Simulation summary

Compound & Symmetry & Case & Theory & Calculated energy band gap [eV] & experiment \\
\hline
Hg2STe3Zn2 & Pm, No. 6 & at 4 gigapascals & HSEsol & 0.18 & - \\
MgPb4Se5 & R-3m, No. 166 & - & hybrid DFT (HSE06) & 0.70 & - \\
O8SeTe3 & C2, No. 5 & at 2 gigapascals & DFT-PBEsol & 2.87 & - \\
monoclinic hafnium oxide & - & uniaxially strained by +1% along [001] & evGW0@PBEsol & 6.01 & unstrained HfO2 (monoclinic, P21/c): band gap 5.8 eV \\
Si2GeC & P-4m2 & - & GFN1-xTB (tight binding) & 0.00 & - \\
Al2AsSb & R3m, No. 160 & - & TPSSh & 1.18 & - \\
LaLiSe4Sr2 & P2/m, No. 10 & - & hybrid DFT (HSE06) & 2.25 & - \\
AlAs2B & P-4m2, No. 115 & (001) biaxial strain, ε∥ = +1%, ε⊥ = 0 & RS-DDH & 1.20 & - \\
Bi2Ge3Rb4Sb2Sn & Cm, No. 8 & - & DFT (r2SCAN) & 0.20 & - \\
MgCN2 & R-3m & +1% biaxial strain in the (11-20) plane & hybrid DFT (HSE06) & 4.94 & - \\
LaPSeSr & R3m, No. 160 & biaxially strained by +1.6% in the (0001) plane & hybrid DFT (HSE06) & 1.68 & - \\
Si2STe2Se & Cm & - & GW (G0W0 from r2SCAN) & 2.37 & - \\
GeLi2PbS3Se & Cm, No. 8 & biaxially strained by -1% in the (010) plane & hybrid DFT (HSE06) & 2.79 & - \\
La3Tl2Zn & P-3m1, No. 164 & - & DFT (LDA) & 0.00 & - \\
CdZn3Te2S2 & Amm2 & - & r2SCAN+D3(BJ) & 1.04 & - \\
N6Ti5Zr & P-3m1, No. 164 & - & LAK & 0.00 & - \\
Sr2CdIn3 & Cm & - & hybrid DFT (HSE06) & 0.00 & - \\
In2Ga2NSb3 & Pmm2 & - & DFT (r2SCAN) & 0.00 & - \\
BrSi2 & R-3m, No. 166 & cell parameters taken from Si2Cl & DD-r2SCANH & 1.77 & - \\
CuIrZnZr & I-4m2, No. 119 & cell parameters taken from ZrIrPtZn & DFT (r2SCAN) & 0.00 & - \\
Co2CuNb & Fm-3m, No. 225 & biaxially strained by -0.75% in the (001) plane & SCAN & 0.00 & - \\
zinc selenide (ZnSe) & Pmmn, No. 59 & - & hybrid DFT (HSE06) & 2.40 & ZnSe (cubic, F-43m): band gap 2.67 eV (300 K) \\
zinc aluminum selenide (ZnAl2Se4) & P-42m, No. 111 & - & DD-RSH-CAM & 3.41 & ZnAl2Se4 (I-4): band gap 3.52 eV (13 K, optical energy gap) \\
Br6LuRb3 & R-3, No. 148 & - & HISS & 6.09 & - \\